Simulation summary

Ta2Sn3S3Se7 in P3m1 / r²SCAN+rVV10 / mean atomic volume: 23.8 Å³ per atom
CdIn2S4 in R3m, #160, in the unit cell of ZnIn2S4 / r²SCAN+D3(BJ) / ⟨d_NN⟩: 2.476 Å / average distance from the Cd site to its 4 nearest neighbors: 2.475 Å
Sc4RhCu2In in R-3m, at 4 GPa / GGA-PBEsol / mean atomic volume: 17.1 Å³ per atom
Ba2TiO2S2 in P2_1/m, #11 / MACE-MPA-0 (machine-learned potential) / bulk elastic modulus: 35 GPa
Li2RhGa in F-43m, -1.2% biaxial strain in the (001) plane / MACE-MPA-0 (machine-learned potential) / mean atomic volume: 13.4 Å³ per atom; vs measured: unstrained Li2RhGa (F-43m): volume 13.72 Å³/atom (diffraction)
MgScIr4 in F-43m, #216 / GGA-PBEsol (remark: without LO-TO splitting) / highest-frequency Γ mode without LO–TO splitting: 272 cm⁻¹
UPdAu4 in F-43m / mBEEF / enthalpy of formation: -0.03 eV/atom
MnAt2 in C2/m, #12 / r²SCAN+D3(BJ) / lattice constant a: 7.346 Å / lattice parameter b: 4.231 Å / lattice constant c: 7.034 Å / density: 7.215 g/cc / ⟨d_NN⟩: 2.990 Å / interaxial angle β in the conventional cell: 90.19 deg
La2Ir3RhGe4 in P-4m2, #115, at 10 GPa / r²SCAN / mean atomic volume: 17.7 Å³ per atom
C10H6Se2 in P-1, #2 / r²SCAN+D3(BJ) / CBM effective mass: 1.40 m0
Hg2Zn5S5Se2 in R3m, #160, -0.8% (0001) biaxial strain / HSE / calculated bandgap energy: 1.71 eV
AuGeSb in F-43m, +3% uniaxial strain along [110], other dimensions held / r²SCAN / DOS near E_F (about ±0.2 eV): 0.264 states/eV per atom / mean Fermi velocity ⟨v_F⟩: 7.533 10⁵ m/s / strain energy per atom: 5.981 meV per atom / longitudinal stress in uniaxial tension (+) or compression (−): 2.727 GPa
Y6ScGaN8 in P2/m / LDA / calculated smallest valence-to-conduction band gap at the same k-point: 0.271 eV
PuTe in Pm-3m / LDA / calculated bandgap energy: 0.00 eV
C14H12O8S4 in P-1, #2, at 4.5 GPa / r²SCAN+D3(BJ) / lattice constant a: 6.637 Å / lattice parameter b: 6.626 Å / lattice constant c: 8.255 Å / density: 2.134 g/cc / ⟨d_NN⟩: 1.247 Å / minimum first-shell coordination distance d_min of S: 1.731 Å; vs measured: C14H12O8S4 (P-1): a = 6.867, b = 7.878, c = 8.434 Å (single crystal, 100 K, single-crystal X-ray diffraction, on the paper's own axes)
In3Y3RhCuZn in P-62c / r²SCAN / enthalpy of formation: -0.65 eV/atom
ScGaAlN3 in P3m1, #156 / LDA / CBM effective mass: 0.45 m0
C2I6Se in P2_1/m, #11, at 3 GPa / GLLB-SC / calculated smallest valence-to-conduction band gap at the same k-point: 0.580 eV
Rh3Ni5 in I-4m2, #119 / PET-OMat-S (machine-learned potential) / mean atomic volume: 12.1 Å³ per atom
SrMg2Bi2O8 in R-3, #148 / MACE-MPA-0 (machine-learned potential) / enthalpy of formation: -1.73 eV/atom
CsRbAgAs in P2_1/m, #11 / r²SCAN (remark: doubtful) / CBM effective mass: 0.37 m0
L12 FePd3, ↑↓↑↓ spin stacking of (110) planes / r²SCAN / mean atomic volume: 14.4 Å³ per atom
CBrN in I4mm, #107 / TASK / calculated bandgap energy: 6.30 eV
high-temperature La2WO6, -2.25% (001) biaxial strain / TASK (remark: doubtful) / directional harmonic mean hole mass ⟨1/m_h*⟩⁻¹: 2.509 m0